Ga2SeS [P3m1], sheet, 3 layers
functional: PBE+D3(BJ)
cleavage energy: 0.31 J m-2

NaO3Br [P213], (001) slab, thickness t = 13.3 Å
functional: r²SCAN
ionization potential (IP): 7.09 eV

iron arsenic sulfide [P21/c], (001) slab, thickness t = 10.7 Å
functional: GGA-PBE
remark: doubtful
surface energy per unit area: 1.06 J m-2

HfTiSi2 [P21/m]
functional: GGA-PBE
remark: doubtful: it includes the strain energy of another functional's geometry
ΔH_f: -0.78 eV atom⁻¹

TaSiC2 [P63mc]
functional: GGA-PBEsol
B_0: 208 GPa

RuCuAl12 [Amm2], Al-site Zn (next to 9 Al and 2 Ru), 1 of 48 replaced
functional: r2SCAN+D3(BJ)-ATM
remark: doubtful: it includes the strain energy of another functional's geometry
energy of substitution: 0.24 eV

NbMo3S7Se [P3m1]
functional: DFT-LDA
DOS near E_F (about ±0.4 eV): 0.190 states/eV per atom

indium antimonide, (110) slab, thickness t = 9.2 Å
functional: GGA-PBEsol
E_vac − E_CBM: 3.87 eV
experiment: electron affinity = 4.59 eV (single crystal, (110) face, photoelectric threshold minus gap)

H-lanthanum borate [P21/m]
functional: HSE06@PBE
computed min. direct gap: 7.369 eV

HgZnSe2 [P3m1], (11-20) slab, thickness t = 8.3 Å
functional: r²SCAN
ionization potential (IP): 5.90 eV

GeSiO4 [Cmmm], (010) slab, thickness t = 15.3 Å
functional: GGA-PBEsol
surface energy per unit area: 1.19 J m-2

K4ZnCSe [R3m], (11-20) slab, thickness t = 8.3 Å
functional: GGA-PBEsol
remark: doubtful: it includes the strain energy of another functional's geometry
surface energy per unit area: 0.37 J m-2

9R Li [R-3m], (11-20) surface, 7.7 Å film
functional: r²SCAN
DOS near E_F (about ±0.4 eV): 0.468 states/eV per atom

ZnSiPAs [Cc], (010) slab, thickness t = 3.9 Å
functional: GGA-PBEsol
ionization potential (IP): 5.65 eV

Sn2CGe [P3m1]
functional: GGA-PBE
atomic volume: 22.7 Å^3/atom

YScGaN3 [P3m1], Ca substituting for Sc, 1 in 4
functional: DFT-LDA
remark: doubtful: it includes the strain energy of another functional's geometry
energy of substitution: 3.13 eV

Na4TiSnO6 [C2]
functional: r2SCAN+D3(BJ)
remark: doubtful
hole effective mass m_h* harmonically averaged over directions: 4.620 m_e

CoNiSi2 [P21]
functional: GGA-PBE
DOS near E_F (about ±0.2 eV): 0.402 states/eV per atom

HfZr2NbO8 [Cmm2]
functional: GGA-PBEsol
remark: doubtful
DOS near E_F (about ±0.4 eV): 0.350 states/eV per atom

Th2N2Se [I4/mmm], neutral Th vacancy, simulation box of 25 atoms
functional: AM05
remark: doubtful: the moment doesn't fit the electron count, so bands are partly filled on this k-mesh
cell spin magnetic moment: 3.338 μB
maximum site-projected spin moment: 0.350 μB

InGaNAs [P3m1], (11-20) surface, 5.6 Å film
functional: DFT-LDA
remark: doubtful: it includes the strain energy of another functional's geometry
surface energy per unit area: 0.44 J m-2

In2GaAlP4 [Pm]
functional: SCAN
hole effective mass m_h* harmonically averaged over directions: 0.242 m_e

Sn3S2Se4 [C2/m], two-dimensional crystal, 1 monolayer
functional: HSE06@PBE
ionization potential (IP): 6.59 eV

Ga4AlBi5 [Imm2], (100) slab, thickness t = 6.7 Å
functional: GGA-PBEsol
surface energy per unit area: 0.43 J m-2

orthorhombic tantalum(V) nitride, (001) slab, thickness t = 5.1 Å
functional: PET-OMat-S (machine-learned potential)
surface energy per unit area: 1.79 J m-2

trigonal tellurium [P3121], (0001) slab, thickness t = 8.0 Å
functional: GGA-PBE
computed bandgap energy: 0.00 eV
experiment: bulk Te (P3121): band gap = 0.33 eV

PtPdGeSi [Pmn21], (100) surface, 5.3 Å film
functional: PW91
electron work function: 4.66 eV

delafossite PdCoO2 [R-3m], (11-20) slab, thickness t = 4.3 Å
functional: PBEsol+U
DOS near E_F (about ±0.2 eV): 0.457 states/eV per atom

theta-Al2Cu [I4/mcm]
functional: PET-MAD-S 1.6 (machine-learned potential)
atomic volume: 14.5 Å^3/atom
experiment: volume = 14.96 Å³/atom (diffraction)

Ni2GeSi [P21/m], (010) slab, thickness t = 6.8 Å
functional: WC
electron work function: 4.52 eV

BaCeO2F2 [R3m], (11-20) slab, thickness t = 4.1 Å
functional: r²SCAN
remark: doubtful: it includes the strain energy of another functional's geometry
surface energy per unit area: 0.50 J m-2

Hg4Te3Se [P-43m], neutral Se antisite on the Hg site, pure-element reservoirs, 32-atom supercell
functional: GGA-PBEsol
formation enthalpy: 1.30 eV